Simulation summary

Formula  Symmetry  Functional  Result  measured
cerium hexaboride  Pm$\bar{3}$m, No. 221  HSE06+D3  lattice constant a 4.088 Å  a = 4.137 Å (100 K, diffraction)
potassium metavanadate  Pbcm, No. 57  HSEsol  electronic part of the relative permittivity (ε$_{el}$) 3.00  -